Simulation summary

crystal	space group	case	functional	remark	calculated band gap [eV]	experiment
NdVO4	I41/amd	on the r2SCAN structure	PBEsol with ACBN0's U's	4f levels left out	3.92	optical gap = 3.72 eV (zircon, single crystal, 298 K, direct, optical absorption)
orthorhombic Cr7C3	-	-	revPBE	-	0.00	Cr7C3 (phase not stated): band gap = 0 eV (metallic, no gap)
1T-TiTe2	-	on the r2SCAN+rVV10 structure	HISS	-	0.00	band gap = 0 eV (metallic, no gap)
beta-K2SO4-type Ba2SiO4	-	-	HSEsol	-	6.42	-
rock salt VO	Fm-3m	on the r2SCAN+U structure	HSE	-	3.16	-
lorándite TlAsS2	-	-	revPBE+D3	-	1.42	band gap = 1.8 eV (lorandite)
BaV2O5(SeO3)	Pnma	-	GGA-PBEsol	-	1.86	band gap = 2.13 eV (powder, UV-vis diffuse reflectance)
β-AgI	-	-	r²SCAN+rVV10, corrected for spin-orbit coupling	-	1.57	band gap = 2.8 eV
FeO	Fm-3m	on the r2SCAN+U structure	G₀W₀@HSE06 with spin-orbit coupling	-	2.40	-
KAg11V4O16	Pbca	on the r2SCAN structure	r²SCANh	-	1.91	-
cubic SrF2	-	on the r2SCAN structure	LC-ωPBE	-	14.61	-
LaCuOSe	P4/nmm	on the r2SCAN structure	PBE0	-	3.41	band gap = 2.82 eV
BiTeCl	P63mc	on the r2SCAN+rVV10 structure	QSGW with the vertex	-	2.12	band gap = 0.77 eV (an absorption edge that doping may raise slightly, at 5 K, by infrared transmission, on thin flakes)
CuP2	P21/c	on the r2SCAN structure	HSE06 with spin-orbit coupling	-	1.52	band gap = 1.51 eV (optical absorption edge at room temperature)
Ba4B11O20F	Cmc21	-	r²SCAN0	-	7.78	-
α-TeO2	P41212	on the r2SCAN structure	HISS	-	4.76	optical gap = 3.75 eV (α)
B1 LiH	-	on the r2SCAN structure	r²SCANh	-	4.21	-
rock-salt NaF	Fm-3m	on the r2SCAN structure	HISS	-	9.91	band gap = 12.0 eV (rock-salt, approximate)
hexagonal LuMnO3	P63cm	-	HSE06+D3	-	2.72	band gap = 1.1 eV (single crystal, onset of optical conductivity)
LiZnN	F-43m	-	GGA-PBEsol	-	0.68	band gap = 1.98 eV (photoacoustic spectroscopy)
holmium orthoferrite (HoFeO3)	-	-	B3LYP	4f levels left out	3.54	optical gap = 2.07 eV (taking the gap as direct, at room temperature, from a Tauc plot of absorbance, on a polycrystal)
Tl2CeP2S7	P21/c	-	HSE	-	3.26	-
Cd2SnO4	Pbam	on the r2SCAN structure	DD-r²SCANH with spin-orbit coupling	-	2.81	-
CaF2	Fm-3m	-	r²SCAN	-	8.03	band gap = 12.5 eV
rock salt CrN	Fm-3m	on the r2SCAN structure	mBJ	-	0.98	-
Tl2Ba2CaCu2O8	I4/mmm	-	HSEsol	-	1.13	-
celestine (SrSO4)	Pnma	-	PBE0	-	8.80	-
LiOH	P4/nmm	-	HSE	-	5.82	-
Bi2CdS4	C2/m	-	HSE	-	2.18	-
CdMoTeO6	P-421m	on the r2SCAN+rVV10 structure	HSE06 with spin-orbit coupling	-	4.28	band gap = 3.59 eV (tetragonal)
B20 FeSi	-	-	PBE+D3	-	0.15	band gap = 0.06 eV (B20, approximate value)
BaTi5O11	P21/c	-	B3LYP	-	4.62	-